compound; space group; system; expt.; theory; remark; result
Cl₄Cs₂Hg; #62; -; -; optB88-vdW; -; formation energy per atom -1.6 eV atom⁻¹
BiITe; #156; -; -; AM05; it relaxed far from the starting structure; atomic volume 57 Å³/atom
AlCaN₃Si; #9; -; -; r²SCAN0; -; atomic volume 12 Å³/atom
Cs₂O₁₂TeW₃; #173; -; -; HSE06; -; calculated smallest direct band-gap energy E_g,dir 4.14 eV
Tl2SeO4; Pnma; -; formation enthalpy = -635.8 kJ/mol, or -0.9414 eV/atom (298.15 K, solubility measurements); r2SCAN; -; formation energy per atom -0.9 eV atom⁻¹
chalcopyrite AlCuTe₂; -; on the r2SCAN+rVV10 structure; band gap = 2.06 eV; r²SCAN+rVV10 with independent particles and HSE06's gap, where absorption reaches 1 per μm; -; calculated optical band gap 2.36 eV
beta-GaNi; -; -; volume = 12.09 Å³/atom (diffraction); r²SCAN-L; -; atomic volume 12 Å³/atom
C15 Co₂Ta; -; -; -; PBEsol; -; magnetic moment per atom 0.2 Bohr magnetons per atom
1T-Se₂Ti; #164; -; -; HSEsol; without LO-TO splitting; highest phonon wavenumber at q = 0 (without LO–TO splitting) 328 cm⁻¹
rock salt TeYb; -; -; a = 6.34 Å (NaCl type); BEEF-vdW; -; unit-cell parameter a 6.413 Å
rutile F₂Mg; #136; -; static permittivity = 5.1 (hundreds of MHz to tens of GHz); B3LYP; -; ε(0) 5
CsCl-type AuCs; #221; -; volume = 38.71 Å³/atom (diffraction); r²SCAN-L; -; atomic volume 40 Å³/atom
zircon-type O₄PYb; -; -; formation enthalpy = -1937 kJ/mol, or -3.346 eV/atom (powder, 298 K, oxide-melt drop solution calorimetry); vdW-DF-cx; -; formation energy per atom -2.8 eV atom⁻¹
β-Ge₃N₄; #176; -; -; BLYP; -; atomic volume 13 Å³/atom
L12 Pd₃Sn; -; -; a = 3.976 Å (L1_2); r2SCAN; -; unit-cell parameter a 4.011 Å
tetragonal CsAuCl3 perovskite; I4/mmm; on the r2SCAN+rVV10 structure; -; G0W0@r²SCAN; -; calculated energy gap 1.1 eV